At the PET-OMat-S+D3(BJ) (machine-learned potential) level, wurtzite ZnO (space group P63mc) (-0.75% [11-20] uniaxial strain) (remark: without LO-TO splitting) shows an ω_max(Γ) of 532 cm⁻¹. When ZnO (P63mc) is measured, the highest zone-centre phonon is 552 cm⁻¹ (the silent B1 mode, at 10 K, by inelastic neutron scattering, on a single crystal). According to PET-OMAD-S (machine-learned potential), Sc4GaN5 (space group R-3m) (remark: without LO-TO splitting) has an ω_max(Γ) of 661 cm⁻¹. According to PET-MAD-S 1.6+D3(BJ) (machine-learned potential), Ag4ClI3 (space group P3m1) (remark: without LO-TO splitting) has an ω_max(Γ) of 196 cm⁻¹. At the DFT-r2SCAN level, GeSi7 (space group Pm) (-2.4% [001] uniaxial strain) (remark: without LO-TO splitting) shows an ω_max(Γ) of 518 cm⁻¹. According to SevenNet-l3i5 (machine-learned potential), Nb3Ta3PtAl (space group R3) (remark: without LO-TO splitting) has an ω_max(Γ) of 291 cm⁻¹. According to DFT-PBEsol, TaNbCN (space group Pmm2) (+1.2% isotropic strain within the (010) plane) (remark: without LO-TO splitting) has an ω_max(Γ) of 619 cm⁻¹. According to PET-OMAD-S (machine-learned potential), HfTiRuN3 (space group P3m1) (remark: without LO-TO splitting) has an ω_max(Γ) of 563 cm⁻¹. According to WC, a sheet of BiSbSe3 (remark: without LO-TO splitting) has an ω_max(Γ) of 206 cm⁻¹. According to DFT-r2SCAN, alpha-BiB3O6 (remark: without LO-TO splitting) has an ω_max(Γ) of 1477 cm⁻¹. Measurements on it find a highest zone-centre phonon of 1484 cm⁻¹ (single crystal, 300 K, polarized infrared reflectivity). At the PW91 level, VF2 (space group P42/mnm) (remark: without LO-TO splitting) shows an ω_max(Γ) of 454 cm⁻¹. At the DFT-PBE level, Sn3Se2Te (space group P-3m1) (-0.75% biaxial strain in the (0001) plane) (remark: without LO-TO splitting) shows an ω_max(Γ) of 148 cm⁻¹. At the EAM (force field) level, Co3Cu4Pt (space group P3m1) (remark: without LO-TO splitting) shows an ω_max(Γ) of 299 cm⁻¹.